Computed values

| crystal | symmetry | case | theory | remark | result | observed |
|---|---|---|---|---|---|---|
| CSiZr2(100) surface | Pmn21 | film 4.8 angstroms in thickness | GGA-PBEsol | - | work function 3.51 eV | - |
| Ca3PtZn8 | R-3m | Ag dopant on a Zn site (Ag_Zn) (6-fold site), sublattice concentration 1/32 | r²SCAN+SOC | doubtful: it includes the strain energy of another functional's geometry | substitution energy 0.14 eV | - |
| cubic Nb3Sn | - | Co dopant on a Nb site (Co_Nb), sublattice concentration 1/24 | GAM | doubtful: it includes the strain energy of another functional's geometry | substitution energy 0.58 eV | - |
| stannite-type Cu2HgSe4Sn | - | Si dopant on a Sn site (Si_Sn), sublattice concentration 1/5 | rMS-RPBEl | doubtful: it includes the strain energy of another functional's geometry | substitution energy 0.01 eV | - |
| As2BaIr(001) surface | Cmcm | film 4.5 angstroms in thickness | HSE06 | doubtful: it includes the strain energy of another functional's geometry | surface energy 0.57 J/m2 | - |
| FMnRaSb(100) surface | P4/nmm | film 9.0 angstroms in thickness | GGA-PBEsol | not the ground state | work function 2.59 eV | - |
| Ti2TaNb3 | P-1 | (010) surface, 10.7 Å film | SOGGA | - | density of states within about 0.2 eV of the Fermi level 1.470 states/eV per atom | - |
| Br3FeTl(010) surface | Pnma | film 3.8 angstroms in thickness | HISS | doubtful: it includes the strain energy of another functional's geometry | surface energy 0.07 J/m2 | - |
| Cu2NiRh(010) surface | C2/m | film 6.4 angstroms in thickness | GGA-PBEsol | - | surface energy 2.35 J/m2 | - |
| MnAgAl2 | P4/mmm | (110) surface, 9.8 Å film | HSE06 | - | work function 4.55 eV | - |
| Ni2VZn(110) surface | P4/mmm | film 3.6 angstroms in thickness | HSE06 | doubtful: it includes the strain energy of another functional's geometry | surface energy 2.19 J/m2 | - |
| K2NiF4-type Ca2GeO4 | I4/mmm | - | GGA-PBEsol | doubtful: it relaxed to a cell whose proportions differ from the given one's by over 8% | volume 11.6 Å³/atom | Ca2GeO4 (Pnma): volume = 14.46 Å³/atom (295 K, diffraction) |
| Pd7Cu | Fm-3m | neutral Pd vacancy (next to 2 Cu and 10 Pd), 32-atom cell | HSE06 | doubtful | density of states within about 0.4 eV of the Fermi level 0.900 states/eV per atom | - |
| ordered AlP0.5As0.5 | R3 | Ge dopant on a P site (Ge_P) (site 1 of 2), sublattice concentration 1/8 | r²SCAN | - | substitution energy 1.94 eV | - |
| AlCaCu | P31m | Zn dopant on an Al site (Zn_Al), sublattice concentration 1/9 | MACE-MPA-0 (machine-learned potential) | - | substitution energy 0.20 eV | - |
| BiGaZn | F-43m | neutral N at an interstitial site (N_i), 24-atom supercell, referenced to the pure elements | optB88-vdW | doubtful: it includes the strain energy of another functional's geometry | formation energy 1.07 eV | - |
| MgPt2Ta | - | (110)-cut slab, ca. 12 Å thick, outermost magnesium exchanged for cadmium | HSE06 | - | density of states within about 0.2 eV of the Fermi level 0.458 states/eV per atom | - |
| Mg2Pb2S5Sn(11-20) surface | R-3m | film 7.9 angstroms in thickness | HSE06 | - | ionization potential 5.34 eV | - |
| S3Se | P1 | - | HSE06+D3(BJ) | - | hole mass (harmonic mean over directions) 0.368 m_e | - |
| Ru2Ni2Cu | I4/mmm | - | GGA-PBEsol | - | volume 11.8 Å³/atom | - |
| Al5Ba4GaSr | P-6m2 | neutral vacancy on the Al sublattice (V_Al) (6-fold site), 33-atom supercell, referenced to the pure elements | GGA-PBEsol | - | formation energy 1.56 eV | - |
| Pd3NiSi4 | Pm | neutral Ni vacancy, 32-atom cell | r²SCAN | - | mean outward shift of the defect site's first shell of neighbours -0.054 Å; largest shift of a host atom 0.129 Å | - |
| Al2GaN3 | Cc | - | rev-vdW-DF2 | - | calculated smallest direct gap 3.389 eV | Al2GaN3 (alloy, P63mc): band gap = 4.87 eV (film, optical transmittance and reflectance) |
| In6Pd | P4/mmm | - | r²SCAN-L | - | density of states within about 0.4 eV of the Fermi level 0.454 states/eV per atom | - |